Calculated properties

NbGe2 (space group I4/mmm), (001) surface, 17.0 Å film by DFT (PBE) → work function Φ 4.13 eV
ScAlN2 (space group Cm), Ti substituting for Sc (site 3 of 3), 1 in 6 by DFT (r2SCAN) → ΔE_sub 1.22 eV
orthorhombic GeSe, 2D sheet, 3-layer stack by DFT (LDA) → electron affinity 3.92 eV; vs expt.: GeSe (Pnma): electron affinity = 4.27 eV (ionisation energy less the band gap)
rhombohedral ZnCdC₂O₆ (space group R3̄) by DFT (PBE) → ρ 4.547 g/cm3, average nearest-neighbor distance ⟨dNN⟩ 1.488 angstrom, cell length a 4.858 angstrom, lattice parameter c 15.96 angstrom, average nearest-neighbor distance around Cd (CN = 6) 2.346 angstrom, average nearest-neighbor distance around Zn (CN = 6) 2.138 angstrom
monoclinic Na₂LiN₃C₃O₃ (space group Cm) by MACE-MPA-0+D3(BJ) (machine-learned potential) → ΔHf -1.12 eV atom⁻¹
CoNiCu2 (space group Cm), Al substituting for Co (next to 2 Co, 5 Cu and 5 Ni), 1 in 6 by r2SCAN+rVV10 → density of states within about 0.4 eV of the Fermi energy 0.655 states/eV per atom, spin polarisation near the Fermi level -49.31 %, total spin moment ms of the cell 11.29 Bohr magnetons, maximum local spin moment 1.959 Bohr magnetons
monoclinic WMo₃Se₆Te₂ (space group Pm) by PBE+D3(BJ) → calculated bandgap 0.74 eV
tetragonal YOCl (space group P4/nmm), Se-on-Cl substitution, biaxial ε∥ = -1.5% on (001), doping level 1/8 by DFT (LDA) → total spin moment ms of the cell 1 Bohr magnetons, maximum local spin moment 0.688 Bohr magnetons